First-principles data

[LDA] Ga₂AlBP₄ (No. 160): average volume per atom = 17.7 A^3/atom
[r2SCAN] YMn₃Ta₃Ge₆ (No. 183) (remark: doubtful): average volume per atom = 17.3 A^3/atom
[PBEsol] SiGe (P63/mmc): average volume per atom = 17.6 A^3/atom
[r2SCAN] PbSb2O6 (R-3m), at 3 GPa: average volume per atom = 12.6 A^3/atom [measured: PbSb2O6 (P-31m) at ambient pressure: volume 14.49 Å³/atom (diffraction)]
[PBEsol] Li₅AgO₂S (No. 123): average volume per atom = 12.9 A^3/atom
[PBE+U] BaCuCrF₇ (No. 5): average volume per atom = 13.8 A^3/atom
[PET-OMat-S (machine-learned potential)] PtNiGe₂ (No. 26): average volume per atom = 15.2 A^3/atom
[r2SCAN] Ti₂MoNbRu₄ (No. 47), (100) biaxial strain, ε = -2.4%: average volume per atom = 14.4 A^3/atom
[PBEsol] MgMnO₃ (No. 221): average volume per atom = 9.9 A^3/atom
[optB88-vdW] Sr₂PbSnO₆ (No. 12), (001) biaxial strain, ε = +4.5%: average volume per atom = 15.6 A^3/atom
[GFN1-xTB (tight binding)] Ga₅AlN₆ (No. 8), uniaxially strained by -2.4% along [010]: average volume per atom = 12.7 A^3/atom
[PBEsol] K₂PbCuCl₆ (No. 225), pressure: 0.5 GPa: average volume per atom = 26.4 A^3/atom
[PBEsol] Cs2AgMnF6 (Fm-3m): average volume per atom = 16.6 A^3/atom
[PBE+D3(BJ)] W₃SnS₆Se₂ (No. 6), (001) biaxial strain, ε = +2%: average volume per atom = 20.0 A^3/atom
[CHGNet 0.3.0 (machine-learned potential)] Hf₃WO₈ (No. 47), (001) biaxial strain, ε = +3%: average volume per atom = 11.2 A^3/atom
[rVV10] GeBiSbTe₄ (No. 166): average volume per atom = 33.2 A^3/atom
[PBEsol] CaF2-type PtGa₂: average volume per atom = 17.3 A^3/atom [measured: volume 17.21 Å³/atom (diffraction)]
[CHGNet 0.3.0+D3(BJ) (machine-learned potential)] tantalum(V) oxide (Ta₂O₅) (No. 59), (100) biaxial strain, ε = -1.5%: average volume per atom = 13.8 A^3/atom [measured: unstrained Ta2O5 (Pmmm): volume 12.73 Å³/atom (diffraction)]
[PBE] BaSrRuO₄ (No. 107), (001) biaxial strain, ε = -4.5%: average volume per atom = 14.0 A^3/atom
[PET-OMAD-S (machine-learned potential)] In₅AlP₅As (No. 156), uniaxially strained by +0.8% along [11̄00]: average volume per atom = 25.1 A^3/atom
[SevenNet-0 (machine-learned potential)] TaNbMoP3 (R3): average volume per atom = 15.5 A^3/atom
[r2SCAN] SrLaInO₄ (No. 107): average volume per atom = 15.3 A^3/atom
[PBE] GaAlNP (No. 156), (0001) biaxial strain, ε = +2%: average volume per atom = 16.2 A^3/atom
[revPBE] HfWC (No. 156): average volume per atom = 14.3 A^3/atom